We ran r2SCAN on Zn2WZr5 in I4/mmm (at the lattice parameters of Ti5WZn2) and found that its mean nearest-neighbour distance is 2.729 Å and its average Zr-site bond length (14 nearest neighbors) is 2.934 Å. When HgK2SiTe4 in I-42m (ε = +1.5% along [001], all other strain components zero) is calculated with HSE06, the calculated VBM–CBM gap is 1.62 eV. When C10H18 in P2_1/c (pressurized to 2 GPa) is calculated with r²SCAN+rVV10, the calculated lowest direct bandgap is 6.775 eV. When In3TeS2 in P-3m1 is calculated with rev-vdW-DF2, the heat of formation is -0.42 eV per atom. When La8P3NS3 in R-3m ((10-10) biaxial strain, ε = +2%) is calculated with optB88-vdW, the calculated VBM–CBM gap is 0.00 eV. We ran BEEF-vdW on Ag3Rb2FrSb2 in R-3m and found that its B0 is 15 GPa. When K2Ag2TiSe4 in C222 is calculated with rSCAN, the hole effective mass (harmonic mean over directions) is 0.699 m0 and the median optical transition energy is 4.720 eV. When Pb2YFe3O8 in P4/mmm is calculated with PBEsol+DMFT, the maximum long-time d-shell magnetic moment in the paramagnetic phase is 4.654 μ_B and the maximum instantaneous local moment of a d shell is 4.686 μ_B. When SnNi6Cr in P4/mmm is calculated with PBEsol+DMFT, the maximum long-time d-shell magnetic moment in the paramagnetic phase is 2.193 μ_B and the maximum instantaneous local moment of a d shell is 2.863 μ_B. When IrRbS2 in P6_3/mmc is calculated with PBEsol, the elastic constant C13 is 43.29 GPa, the elastic constant C33 is 91.88 GPa, the elastic constant C44 is 36.06 GPa, the Hill-averaged Poisson ratio is 0.266, the longitudinal sound velocity vl (polycrystalline) is 4.391 km s⁻¹ and the vt (polycrystal) is 2.480 km s⁻¹. When Mn2HfSr3O9 in P-3m1 is calculated with SCAN0, the magnetic moment is 0.00 μB per atom. Measurements on C10H8 (P21/c) at ambient pressure find a volume of 9.51 Å³/atom (293 K, diffraction). When C10H8 in P21/c (at 1 GPa) is calculated with MACE-MPA-0+D3(BJ) (machine-learned potential) (remark: doubtful: it relaxed to a cell whose proportions differ from the given one's by over 8%), the cell volume per atom is 9.0 A^3/atom. We ran HSE06+D3(BJ) on CuYP2Te6 in P-31c and found that its calculated VBM–CBM gap is 0.83 eV. When Pb2PtLaSi in I4mm (uniaxially strained by +2.4% along [110]) is calculated with WC, the D(E) averaged from about 0.2 eV below to about 0.2 eV above EF is 0.321 states/eV per atom. We ran r²SCAN+rVV10 on PdMnP in P4/nmm (at the lattice parameters of MnNiP) and found that its D(E) averaged from about 0.2 eV below to about 0.2 eV above EF is 0.601 states/eV per atom, its spin polarization near the Fermi level is -4.70 % and its maximum spin magnetic moment on a single atom is 3.509 μ_B. We ran MACE-MPA-0 (machine-learned potential) on ZnIrBe2O6 in R-3 and found that its arithmetic mean of the Voigt and Reuss shear moduli is 52.73 GPa, its polycrystalline Young's modulus (Hill) is 140.2 GPa, its Hill-averaged Poisson ratio is 0.329, its longitudinal sound velocity vl (polycrystalline) is 5.736 km s⁻¹, its vt (polycrystal) is 2.896 km s⁻¹ and its Debye temperature (elastic) is 451.5 K.